First-principles data

Q: What does SevenNet-l3i5 (machine-learned potential) give for hexagonal TaMoC₂ (space group P6̄m2, no. 187)?
A: The polycrystalline shear modulus in the Voigt-Reuss-Hill approximation is 154.0 GPa, the Young's modulus (Voigt–Reuss–Hill average) is 390.4 GPa, the elastic tensor component C11 is 471.4 GPa, the elastic tensor component C12 is 190.9 GPa, the elastic tensor component C13 is 140.8 GPa and the elastic tensor component C33 is 643.8 GPa.

Task: estimate the r2SCAN result for rhombohedral W₃Re₂ (space group R3̄m, no. 166).
Answer: ΔEf 0.05 eV atom⁻¹

Task: estimate the PBEsol result for LiBGeO4 (space group I-4).
Answer: unit-cell edge length a 4.513 angstrom, length of lattice vector c 6.900 angstrom, D_calc 3.649 g/cm³, average nearest-neighbor distance 1.591 angstrom, minimum first-shell coordination distance d_min of B 1.477 angstrom and largest B–ligand distance in the first coordination shell 1.477 angstrom
When LiBGeO4 (I-4) is measured, a = 4.501, c = 6.898 Å.

Q: What does PBEsol give for rock-salt PbSe (space group Fm-3m) (-1.5% biaxial strain in the (111) plane)?
A: The mean atomic volume is 27.9 A^3/atom.
When unstrained PbSe (Fm-3m) is measured, the volume is 28.45 Å³/atom (120 K, diffraction).

Task: estimate the PBEsol result for B11 ZrAg (space group P4/nmm, no. 129).
Answer: density of electronic states g(E) within roughly 0.2 eV on either side of the Fermi level 0.555 states/eV per atom, Fermi velocity averaged over the Fermi surface 5.032 10⁵ m/s, polycrystalline shear modulus in the Voigt-Reuss-Hill approximation 53.40 GPa, Young's modulus (Voigt–Reuss–Hill average) 139.7 GPa, elastic tensor component C11 163.0 GPa and elastic tensor component C12 101.0 GPa

Task: estimate the LDA result for cubic technetium (Tc) (space group Fm3̄m, no. 225).
Answer: compression modulus 340 GPa
Experimentally, Tc (hcp, P63/mmc) has a bulk modulus of 281 GPa (polycrystal, 298 K).

Q: What does PET-MAD-S 1.6+D3(BJ) (machine-learned potential) give for CdI2 (space group R-3m)?
A: The isotropic average of the lattice thermal conductivity tensor at room temperature is 1.194 W/(m·K), the phonon thermal conductivity κph in the plane normal to c at room temperature is 1.512 W/(m·K), the lattice thermal conductivity κL along c at room temperature is 0.560 W/(m·K) and the average κL at room temperature (isotopically pure) is 1.196 W/(m·K).

Task: estimate the LDA result for cubic sodium hexafluoroantimonate(V) (NaSbF₆) (space group Fm3̄m, no. 225) (+1.5% strain applied along the [111] axis).
Answer: mean atomic volume 17.3 A^3/atom
Experiment gives unstrained NaSbF6 (Fm-3m) a volume of 17.13 Å³/atom (diffraction).

Task: estimate the LDA result for cubic Sr₃NBi (space group Pm3̄m, no. 221).
Answer: mean atomic volume 26.8 A^3/atom

Task: estimate the PBE result for cubic ReO3 (space group Pm-3m) (+2.4% biaxial strain in the (001) plane, other dimensions held) (remark: doubtful).
Answer: density of electronic states g(E) within roughly 0.2 eV on either side of the Fermi level 0.232 states/eV per atom

Task: estimate the SCAN result for tetragonal calcium acetylide (CaC₂) (space group I4/mmm, no. 139).
Answer: mean atomic volume 15.8 A^3/atom
As measured, CaC2 (P-1) has a volume of 16.32 Å³/atom (diffraction).

Q: What does MACE-MPA-0 (machine-learned potential) give for BeZnS2 (space group P-4m2) (-1.2% uniaxial strain along [001])?
A: The mean atomic volume is 17.1 A^3/atom.

Q: What does PBEsol give for β-lithium aluminide (space group Fd3̄m, no. 227)?
A: The elastic tensor component C44 is 57.34 GPa, the Voigt-Reuss-Hill Poisson ratio ν_VRH is 0.214, the polycrystalline P-wave velocity is 7.371 km/s, the vt (polycrystal) is 4.447 km/s and the ΘD (elastic) is 583.6 K.

Task: estimate the r2SCAN+D4 result for LiBePS4 (space group I-4).
Answer: me* 1.23 m₀

Task: estimate the LDA result for tetragonal ordered Al₀.₂₅Sc₀.₂₅In₀.₅N (space group I4̄m2, no. 119) (remark: doubtful: it includes the strain energy of another functional's geometry).
Answer: ΔEf -0.87 eV atom⁻¹

Q: What does PET-OMat-S (machine-learned potential) give for tetragonal LuNi₂Si₂ (space group I4/mmm, no. 139)?
A: The mean atomic volume is 14.5 A^3/atom.

Q: What does PBEsol give for tetragonal ordered Sc₀.₅In₀.₅N (space group P4/mmm, no. 123) ((001) biaxial strain, ε = -1%) (remark: doubtful)?
A: The static dielectric constant ε0 is 58.8.

Q: What does PET-OMAD-S+D3(BJ) (machine-learned potential) give for layered LiCoO2 (space group R-3m) (-2% biaxial strain in the (10-10) plane)?
A: The mean atomic volume is 7.5 A^3/atom.
As measured, unstrained LiCoO2 (R-3m) has a volume of 8.04 Å³/atom (298 K, diffraction).

Task: estimate the r2SCAN result for tetragonal BInN₂ (space group I4̄2d, no. 122) (remark: doubtful: it includes the strain energy of another functional's geometry).
Answer: ΔEf -0.37 eV atom⁻¹

Task: estimate the GLLB-SC result for α-AlF3 (space group R-3c) (+3% biaxial strain in the (0001) plane).
Answer: computed VBM–CBM gap 13.28 eV
Experimentally, unstrained AlF3 (R-3c) has a band gap of 11.0 eV (approximate value).

Q: What does r2SCAN give for trigonal TaW₂ (space group P3̄m1, no. 164)?
A: The ΔEf is -0.08 eV atom⁻¹.

Task: estimate the MACE-MPA-0 (machine-learned potential) result for tetragonal Ti₂CuAl (space group P4/mmm, no. 123).
Answer: ΔEf -0.25 eV atom⁻¹

Q: What does PBE give for tetragonal ordered Sn₀.₅Ge₀.₂₅Si₀.₂₅ (space group P4̄m2, no. 115) ((001) biaxial strain, ε = +2.4%)?
A: The computed VBM–CBM gap is 0.00 eV.

Q: What does PBEsol give for L12 AlCu₃?
A: The D_calc is 7.516 g/cm³, the average nearest-neighbor distance is 2.571 angstrom, the unit-cell edge length a is 3.636 angstrom, the average nearest-neighbor distance around Cu (CN = 12) is 2.571 angstrom and the average nearest-neighbor distance around Al (CN = 12) is 2.571 angstrom.

Task: estimate the PBEsol result for cubic boron monoarsenide (space group F4̄3m, no. 216) (+1.5% strain applied along the [111] axis).
Answer: mean atomic volume 13.7 A^3/atom
As measured, unstrained BAs (F-43m) has a volume of 13.63 Å³/atom (diffraction).

Task: estimate the PBEsol result for cubic nickel monohydride (NiH) (space group Fm3̄m, no. 225).
Answer: density of electronic states g(E) within roughly 0.4 eV on either side of the Fermi level 0.481 states/eV per atom, polycrystalline shear modulus in the Voigt-Reuss-Hill approximation 78.25 GPa, Young's modulus (Voigt–Reuss–Hill average) 210.5 GPa, elastic tensor component C11 318.3 GPa, elastic tensor component C12 180.0 GPa and elastic tensor component C44 84.99 GPa

Q: What does MACE-MPA-0 (machine-learned potential) give for ScYAlN3 (space group P3m1)?
A: The lowest zone-center optical phonon frequency (negative if imaginary) is 130.8 1/cm.

Task: estimate the PBE result for hexagonal ordered Hf₀.₅Zr₀.₅NbN₂ (space group P6̄m2, no. 187).
Answer: density of electronic states g(E) within roughly 0.2 eV on either side of the Fermi level 0.397 states/eV per atom

Q: What does PET-OMAD-S (machine-learned potential) give for rock salt zirconium monocarbide ((001) biaxial strain, ε = +3%)?
A: The strain-induced change in total energy is 36.17 meV atom⁻¹ and the avg. in-plane stress (+ = tension) is 13.91 GPa.

Task: estimate the r2SCAN result for α-LiFeO2-type lithium indate.
Answer: unit-cell edge length a 4.333 angstrom, length of lattice vector c 9.291 angstrom, D_calc 5.854 g/cm³ and average nearest-neighbor distance 2.171 angstrom
When it is measured, a = 4.3, c = 9.32 Å (tetragonal α-LiFeO2 structure).

Q: What does PBEsol give for AlSb (space group F-43m) (at 0.5 GPa)?
A: The polycrystalline shear modulus in the Voigt-Reuss-Hill approximation is 29.25 GPa, the Young's modulus (Voigt–Reuss–Hill average) is 74.77 GPa, the elastic tensor component C11 is 83.02 GPa, the elastic tensor component C12 is 42.79 GPa and the elastic tensor component C44 is 37.59 GPa.
As measured, AlSb (F-43m) at ambient pressure has a shear modulus of 33 GPa (polycrystal, 298 K). As measured, AlSb (cubic ZnS structure, F-43m) at ambient pressure has a C44 of 41.6 GPa. As measured, AlSb (sphalerite, F-43m) at ambient pressure has a C11 of 89.39 GPa (300 K, ultrasonic wave propagation). As measured, AlSb (zincblende, F-43m) at ambient pressure has a Young's modulus of 79.4 GPa (isotropic polycrystal average) and a C12 of 44.25 GPa (300 K).

Task: estimate the r2SCAN result for tetragonal TaCo₂Al (space group P4/mmm, no. 123).
Answer: ΔEf -0.30 eV atom⁻¹